rock salt ScN (#225), biaxial ε_∥ = +2%, (001) plane by AM05 => atomic volume 12 Å³/atom [experiment: unstrained ScN (Fm-3m): volume 10.94 Å³/atom (diffraction)]
MoWN2 (#187), biaxial ε_∥ = -2.4%, (0001) plane by PBEsol => cell length a 2.764 Å, lattice parameter c 23.13 Å, ρ_calc 13.36 g/cc, average distance from each atom to its closest neighbor 2.147 Å, shortest N–X distance (X in the first shell) 2.137 Å, distance from nitrogen to the furthest atom in its first coordination sphere 2.169 Å
Re4V (#69) by PBE => atomic volume 15 Å³/atom
chalcopyrite MgSiP2 (#122), (001) biaxial strain, ε_∥ = +3%, ε_⊥ = 0 by PBE+D3 => m_h* (harmonic average over directions) 0.312 mₑ
NiTi3Si4 (#6), uniaxial ε_[001] = +1.5%, ε_⊥ = 0 by PBE => average distance from each atom to its closest neighbor 2.442 Å, shortest Ti–X distance (X in the first shell) 2.499 Å, distance from titanium to the furthest atom in its first coordination sphere 3.302 Å
GaAuPAs (#25) by PET-OMat-S (machine-learned potential) => ΔH_f 0.0 eV per atom
full-Heusler Ga2IrLi by PBE (remark: without LO-TO splitting) => top zone-centre optical mode 369 cm⁻¹
Li3Ge (#225) by PET-MAD-S 1.6 (machine-learned potential) => ΔH_f -0.3 eV per atom
3C-Ag by MACE-MPA-0 (machine-learned potential) => longitudinal wave speed c_L in a polycrystal 3.437 km/s, S-wave velocity of the polycrystalline material 1.624 km/s, Θ_D (elastic) 207.6 K [experiment: longitudinal speed of sound 3.7 km/s, transverse speed of sound 1690 m/s, or 1.69 km/s (fcc), Debye temperature 215 K (fcc)]
Al4PAs2Sb (#6), (010) biaxial strain, ε_∥ = -2.25%, ε_⊥ = 0 by GFN1-xTB (tight binding) => frequency of the lowest Γ-point optical mode (negative values denote imaginary frequencies) -48.08 cm⁻¹
Ti2GeO6 (#21) by PBE+U => atomic volume 20 Å³/atom
Si5C7 (#8), biaxial ε_∥ = +0.5%, (010) plane by r²SCAN => density of electronic states g(E) within roughly 0.4 eV on either side of the Fermi level 0.087 states/eV per atom, energy difference ΔE with respect to the unstrained lattice 0.694 meV/atom, mean in-plane stress σ_∥ (positive = tensile) 2.060 GPa
Sr2H3I (P-3m1), +2% uniaxial strain along [1-100] by PET-OMat-S (machine-learned potential) => atomic volume 20 Å³/atom
rock salt SnTe (#225), at 6 gigapascals by PBE => atomic volume 29 Å³/atom [experiment: SnTe (Fm-3m) at ambient pressure: volume 31.55 Å³/atom (diffraction)]
hcp Ni (#194), at 4.5 gigapascals by WC => atomic volume 10 Å³/atom [experiment: Ni (Fm-3m) at ambient pressure: volume 10.94 Å³/atom (293 K, diffraction)]
HfY2SiO7 (#8) by PBEsol => calculated band gap 4.6 eV